First-principles data

Compound	Space group	System	observed	Functional	Remark	Result
La5Ag4Cu	P4/mmm	(101) surface, 14.5 Å film	-	BEEF-vdW	-	DOS within ~0.2 eV of E_F 1.128 states/eV per atom
Y3Pd2Mg	P4/mmm	-	-	SevenNet-l3i5 (machine-learned potential)	-	K_0 61 GPa
CdAg2GeS4	Pna21	Pb substitutional on Ge (Pb(Ge)), 1 of 4 replaced	undoped CdAg2GeS4 (orthorhombic, Pna2_1, Pna21): band gap 2.32 eV	HSE06	-	calculated width of the largest electronic gap close to E_F 1.465 eV; calculated HOMO-LUMO energy gap ΔE_HL 1.465 eV
Zn2Ca2Sr (1 0 0) surface	Cmmm	8.8 Å thick film	-	PBEsol+D3(BJ)	doubtful	DOS within ~0.2 eV of E_F 0.938 states/eV per atom
SnNi2BaSb (1 0 0) surface	P4/nmm	9.0 Å thick film	-	r²SCAN	-	work function φ 3.67 eV
Al2InSe3	C2/m	-	-	SevenNet-0+D3(BJ) (machine-learned potential)	-	shear modulus (VRH average) 10.91 GPa; E_VRH 28.68 GPa; frequency of the highest optical mode at Γ in the computed cell 409.5 1/cm; isotropic Poisson ratio (VRH) 0.314
Ta9Co2S6	P-62m	Ni substituting for Co, 1 in 4	-	OFR2	-	DOS within ~0.4 eV of E_F 0.510 states/eV per atom
ordered W0.5Mo0.5Se0.5Te1.5	Pmm2	neutral vacancy on the W sublattice (V(W)) (next to 2 Se and 4 Te), 24-atom supercell, referenced to the pure elements	-	revTPSS	doubtful: it includes the strain energy of another functional's geometry	defect formation enthalpy ΔH_f 3.30 eV
MnFe3	P63/mmc	(0001) surface, 9.7 Å film	-	TM	-	largest atomic spin magnetic moment 3.895 Bohr magnetons
VTaNbC3	P3m1	neutral Ta-on-Nb antisite (site 2 of 2), 48-atom cell	-	r²SCAN	doubtful: the cell may not be fully relaxed	DOS within ~0.4 eV of E_F 0.404 states/eV per atom
CdF2	P42/mnm	-	CdF2 (Fm-3m): smallest direct gap 8.4 eV	BEEF-vdW	-	calculated direct gap E_g,dir 3.225 eV
CuMgAs (11-20) surface	P63mc	8.2 Å thick film	-	HSE06	-	calculated direct gap E_g,dir 0.295 eV
MnFe3Co2	Cmmm	(010) surface, 11.9 Å film	-	HSE06	-	work function φ 4.42 eV
Zr2VN3	Immm	(010) surface, 8.9 Å film	-	r²SCAN	doubtful	work function φ 2.38 eV
VGeO4 (1 1 0) surface	I41md	8.9 Å thick film	-	mBEEF	doubtful: it includes the strain energy of another functional's geometry	surface energy γ 0.93 J/m²
Al5CuNi4	P4/mmm	-	-	BEEF-vdW	-	calculated bandgap energy 0.00 eV
MgZnGa6	P4/mmm	neutral H interstitial, 32-atom cell, from the pure elements	-	AM05	doubtful: it includes the strain energy of another functional's geometry	defect formation enthalpy ΔH_f 0.61 eV
In3Se4	R-3m	Al substitutional on In (Al(In)) (3-fold site), 1 of 12 replaced	-	r²SCAN+D3(BJ)	-	length of lattice vector a 3.966 Å; c 38.32 Å; mean distance between the dopant and its 3 nearest neighbours 2.476 Å; change in cell volume per atom -1.378 %
CuCaP2	-	slab cut parallel to the (100) plane, ~10 Å thick, indexed on the ordered crystal's axes, outermost Ca replaced by Y	-	HSEsol	-	spin polarization near the Fermi level 19.68 %; largest atomic spin magnetic moment 0.033 Bohr magnetons
Sn2HfGeO8 (0 0 1) surface	Immm	10.0 Å thick film	-	r²SCAN	-	average nearest-neighbor distance ⟨d_NN⟩ 1.933 Å; film thickness (nucleus to nucleus) 9.454 Å; minimum interatomic distance 1.828 Å
MnC2O6	R-3	nanosheet, 1 monolayer	-	HISS	-	calculated bandgap energy 3.91 eV
FeY6Sb2	P-62m	Sn substitutional on Sb (Sn(Sb)), Sn doping level: 16.7%	-	PBEsol	-	DOS within ~0.4 eV of E_F 1.060 states/eV per atom; spin polarization near the Fermi level 4.75 %; total spin magnetic moment of the cell 0.710 Bohr magnetons; largest atomic spin magnetic moment 1.256 Bohr magnetons
PdRh2La2 (1 0 0) surface	Immm	4.6 Å thick film	-	r²SCAN	-	calculated bandgap energy 0.00 eV
YNiZn3	P21/m	-	-	PBEsol	-	Debye temperature (elastic) 266.1 K